Simulation summary

B2 RuTi (Pm-3m, cubic); RPBE; DOS within ~0.2 eV of E_F: 0.267 states/eV per atom; average Fermi velocity: 6.372 10⁵ m/s
TaP (P-6m2, hexagonal), at the lattice parameters of MoP; RPBE; DOS within ~0.2 eV of E_F: 0.152 states/eV per atom; average Fermi velocity: 4.498 10⁵ m/s
L1₁-ordered PtCu; MS2; DOS within ~0.2 eV of E_F: 0.429 states/eV per atom; average Fermi velocity: 7.410 10⁵ m/s; E − E(P3m1): -55.22 meV per atom
Pt2Ge (P63/mmc, hexagonal), under 4.5 GPa; LDA; DOS within ~0.2 eV of E_F: 0.493 states/eV per atom
theta-TaN (P-6m2); PW91+SOC; DOS within ~0.2 eV of E_F: 0.025 states/eV per atom
GdLiAl3 (I4mm, tetragonal); PBEsol (remark: doubtful); DOS within ~0.2 eV of E_F: 0.251 states/eV per atom; spin polarisation near the Fermi level: -19.11 %
ZrW3TiC5 (R3m, rhombohedral), +2.4% isotropic strain within the (0001) plane; PBE; DOS within ~0.2 eV of E_F: 0.394 states/eV per atom
NdLa (R-3m, rhombohedral), -0.75% isotropic strain within the (0001) plane; PBEsol; DOS within ~0.2 eV of E_F: 7.721 states/eV per atom; average Fermi velocity: 0.708 10⁵ m/s; spin polarisation near the Fermi level: 82.81 %; max. atomic spin moment m_s: 3.515 Bohr magnetons
SnCdTeSe (C2); WC; DOS within ~0.2 eV of E_F: 0.220 states/eV per atom
PtCuTe2 (P4/mmm, tetragonal); PBEsol; DOS within ~0.2 eV of E_F: 0.579 states/eV per atom; average Fermi velocity: 8.456 10⁵ m/s
KBiTi2Se6 (P4/mmm, tetragonal), at the lattice parameters of KBiHf2Se6; PBE (remark: doubtful); DOS within ~0.2 eV of E_F: 0.337 states/eV per atom
Ru6GeSi2 (P-62m, hexagonal), at the lattice parameters of Pt6GeSi2; PBE; DOS within ~0.2 eV of E_F: 1.240 states/eV per atom; spin polarisation near the Fermi level: -28.22 %; max. atomic spin moment m_s: 0.566 Bohr magnetons
HfTe2 (P-3m1, trigonal); PBE+D3(BJ); DOS within ~0.2 eV of E_F: 0.297 states/eV per atom; average Fermi velocity: 5.127 10⁵ m/s; shear modulus (VRH average): 25.73 GPa; VRH Young's modulus: 61.13 GPa; elastic stiffness constant C11: 78.84 GPa; elastic stiffness constant C12: 14.00 GPa
LiAlPtSn (F-43m, cubic); PBEsol; DOS within ~0.2 eV of E_F: 0.240 states/eV per atom; average Fermi velocity: 7.158 10⁵ m/s; shear modulus (VRH average): 21.82 GPa; VRH Young's modulus: 61.33 GPa; elastic stiffness constant C11: 124.0 GPa; elastic stiffness constant C12: 100.4 GPa
Nb; PW91; DOS within ~0.2 eV of E_F: 1.504 states/eV per atom; average Fermi velocity: 5.663 10⁵ m/s; orientationally averaged unscreened plasma frequency: 9.411 eV; ρ × λ (directional average): 3.835 10⁻¹⁶ Ω m²; vs lab value: plasma energy 7.21 eV (from infrared Drude fit, optical), product of resistivity and mean free path 3.72 10⁻¹⁶ Ω m² (the material constant of Mayadas et al.)
Ni (Fm-3m); PBEsol; DOS within ~0.2 eV of E_F: 1.643 states/eV per atom; average Fermi velocity: 2.886 10⁵ m/s; spin polarisation near the Fermi level: -78.91 %; shear modulus (VRH average): 108.7 GPa; VRH Young's modulus: 281.8 GPa; elastic stiffness constant C11: 320.5 GPa; vs lab value: shear modulus 76 GPa (fcc), Young's modulus 200 GPa (annealed), C11 251 GPa (298 K)